With r²SCAN, we obtain for CuGaTe2 (space group C2/m) a volume of 22.6 Å³ per atom.
Calculations on TiZr2HfN4 (space group Pmm2) (+0.75% uniaxial strain along [100]) with GGA-PBE yield a density of states within about 0.2 eV of the Fermi level of 0.373 states/eV per atom, an energy relative to the unstrained cell of 0.686 meV/atom and a uniaxial stress, positive in tension of 2.542 GPa.
With LAK, we obtain for TaRuSi (space group Ima2) a density of states within about 0.4 eV of the Fermi level of 0.625 states/eV per atom.
With MACE-MPA-0 (machine-learned potential), we obtain for VTaCSi (space group R3m) (+1.5% biaxial strain in the (0001) plane) a volume of 13.2 Å³ per atom.
With LAK, we obtain for GeTiO4 (space group P312) a calculated smallest direct gap of 4.769 eV.
With GGA-PBEsol, we obtain for V3Mn3Sn2 (space group Amm2) (-1.6% biaxial strain in the (001) plane) a calculated band gap of 0.00 eV.
With r²SCAN, we obtain for HfSi (space group Pm-3m) a density of states at the Fermi level of 1.188 states/eV per atom.
Calculations on a two-dimensional crystal of Hf2Te3Se with DFT-LDA yield a calculated band gap of 0.00 eV.
With rev-vdW-DF2, we obtain for Mo2W2S7Se (space group P3m1) (at 1 GPa) a volume of 17.9 Å³ per atom.
Calculations on a two-dimensional crystal of MoReO6 with GGA-PBE (remark: doubtful) yield a work function of 6.06 eV.
With SevenNet-0 (machine-learned potential), we obtain for rock-salt InN (space group Fm-3m) (-1.5% biaxial strain in the (001) plane) an energy relative to the unstrained cell of 4.331 meV/atom and a mean in-plane stress, positive in tension of -3.682 GPa.
Calculations on Co2LaBaO6 (space group P4/mmm) (+2% biaxial strain in the (001) plane) with GGA-PBEsol yield a lattice constant a of 3.927 Å, a lattice constant c of 7.431 Å, a density of 7.102 g/cm³, a mean distance to the nearest neighbour of 2.068 Å, a shortest distance from Ba to its first shell of neighbours of 2.777 Å and a longest distance from Ba to its first shell of neighbours of 2.805 Å. Experiment gives unstrained Co2LaBaO6 (P4/mmm) a = 3.9, c = 7.716 Å (X-ray powder diffraction).
With GGA-PBEsol, we obtain for GaP a lattice constant a of 5.443 Å, a density of 4.148 g/cm³, a mean distance to the nearest neighbour of 2.357 Å, a shortest distance from Ga to its first shell of neighbours of 2.357 Å and a longest distance from Ga to its first shell of neighbours of 2.357 Å. Measurements on GaP (F-43m) find a = 5.45 Å (300 K) and a density of 4.13 g/cm³ (theoretical density).
Calculations on a sheet of V3GeSe8 (+2.4% biaxial strain in its plane) with DFT-LDA (remark: doubtful) yield a density of states within about 0.2 eV of the Fermi level of 0.524 states/eV per atom.
With r²SCAN, we obtain for Ga5InN6 (space group P3m1) a lattice constant a of 3.238 Å, a lattice constant c of 15.91 Å, a density of 6.293 g/cm³, a mean distance to the nearest neighbour of 1.957 Å, a shortest distance from N to its first shell of neighbours of 1.923 Å and a longest distance from N to its first shell of neighbours of 2.177 Å.
With r²SCAN, we obtain for NiFe3B2 (space group Cmcm) (-1% biaxial strain in the (001) plane) a longest distance from Fe to its first shell of neighbours of 2.711 Å and a strain normal to the (001) plane of 0.857 %.
Calculations on GeSi3O8 (space group C2/m) (+0.5% biaxial strain in the (100) plane) with SCAN yield a calculated smallest direct gap of 4.499 eV.
With WC, we obtain for Zr3Si3N8 (space group C2) (at 12 GPa) a calculated band gap of 1.44 eV.
With DFT-LDA, we obtain for a two-dimensional crystal of ZrS2 (+0.75% uniaxial strain along a shortest lattice vector) an energy relative to the unstrained cell of 0.360 meV/atom and a uniaxial stress, positive in tension of 0.580 N/m.
Calculations on Sn4CuAg11 (space group Fmm2) with GGA-PBE yield a density of states within about 0.4 eV of the Fermi level of 0.261 states/eV per atom.
Calculations on MoWS2Se2 (space group P-6m2) with PET-OMAD-S+D3(BJ) (machine-learned potential) yield a volume of 17.5 Å³ per atom.
Calculations on V4AgLuO12 (space group P-1) (-0.5% biaxial strain in the (001) plane) with MACE-MPA-0 (machine-learned potential) yield a volume of 15.7 Å³ per atom.
With GGA-PBEsol, we obtain for Zn3PSb (space group Pmm2) (-1.2% biaxial strain in the (001) plane) a lattice constant a of 3.903 Å, a lattice constant b of 4.119 Å, a lattice constant c of 6.319 Å, a density of 5.703 g/cm³, a mean distance to the nearest neighbour of 2.480 Å and a shortest distance from Sb to its first shell of neighbours of 2.645 Å.
With PET-OMat-S (machine-learned potential), we obtain for Ba2CuO2Cl (space group R-3m) (-1% biaxial strain in the (0001) plane) a volume of 25.7 Å³ per atom. When unstrained Ba2CuO2Cl (R-3m) is measured, the volume is 24.99 Å³/atom (diffraction).